DFT results

formula; space group; case; functional; remark; result; experiment
rhombohedral SrTiO3; R3m, No. 160; -; DFT (PBEsol); doubtful; lowest optical phonon at the zone centre (negative if imaginary) 67.84 cm⁻¹; -
SnO; -; sheet, in-plane εxx = εyy = +1.6%; DFT (PBEsol); without LO-TO splitting; highest zone-center phonon 585 cm⁻¹; -
rock-salt InN; -; -; DFT (r2SCAN); doubtful: it includes the strain energy of another functional's geometry; energy relative to the wurtzite structure 171.9 meV/atom; -
monoclinic Sc2Nb2AuCu; Cm, No. 8; under biaxial strain of -0.75% in the (001) plane; DFT (PBEsol); -; longest distance from Au to its first shell of neighbours 3.157 Å; -
HfZrO4; Pc; -2% biaxial strain in the (100) plane; DFT (PBEsol); doubtful; hole mass (harmonic mean over directions) 2.696 m_e; -
1T-RhTe2; -; -; PET-MAD-S 1.6 (machine-learned potential); without LO-TO splitting; highest zone-center phonon 178 cm⁻¹; -
simple cubic Bi; Pm-3m, No. 221; -; DFT-LDA; -; calculated band gap 0.00 eV; Bi (phase not stated): band gap 0.8 eV (monolayer, planar honeycomb bonded to SiC(0001), topologically nontrivial gap)
antifluorite Li2Te; -; -; PBE+D3(BJ); -; volume 21.3 Å³ per atom; volume 22.93 Å³/atom (diffraction)
tetragonal RuCoAl2; I4/mmm, No. 139; under uniaxial strain of +2% in the [100] direction; PW91; -; volume 12.9 Å³ per atom; -
rhombohedral RuCo3Si4; R3, No. 146; under uniaxial strain of +0.5% in the [1-100] direction; SevenNet-0 (machine-learned potential); -; "energy relative to the unstrained cell 0.173 meV/atom; uniaxial stress, positive in tension 0.958 GPa"; -
SiC; P3m1; -; r²SCAN+rVV10; -; density of states within about 0.2 eV of the Fermi level 0.157 states/eV per atom; -
BeGa2O4; P21/m; +3.6% biaxial strain in the (001) plane; DFT (PBE); without LO-TO splitting; highest zone-center phonon 797 cm⁻¹; -
SnS2; -; sheet, +2% biaxial strain in its plane; DFT-LDA; -; electron effective mass 0.37 electron masses; -
MoTe2; -; sheet, +1% biaxial strain in its plane; DFT (PBEsol); -; "mean distance to the nearest neighbour 2.707 Å; height between the outermost atoms 3.579 Å; shortest distance from Te to its first shell of neighbours 2.707 Å; longest distance from Te to its first shell of neighbours 2.707 Å"; -
rhombohedral Pb6SnS7; R-3, No. 148; under uniaxial strain of -2% in the [11-20] direction; DFT (PBEsol); -; volume 25.2 Å³ per atom; -
orthorhombic Fe2CoPt3Ni2; Pmm2, No. 25; under biaxial strain of +1.5% in the (001) plane; MACE-MPA-0 (machine-learned potential); -; "energy relative to the unstrained cell 5.171 meV/atom; mean in-plane stress, positive in tension 4.083 GPa"; -